YNiAl4Ge2 (R-3m): calculated and measured properties

Lattice constant c
- calculated, DFT-r2SCAN: 30.85 Å
- expt.: 30.845 Å (polycrystal, Guinier powder X-ray diffraction)

Lattice constant a
- calculated, DFT-r2SCAN: 4.07 Å
- expt.: 4.083 Å (polycrystal, Guinier powder X-ray diffraction)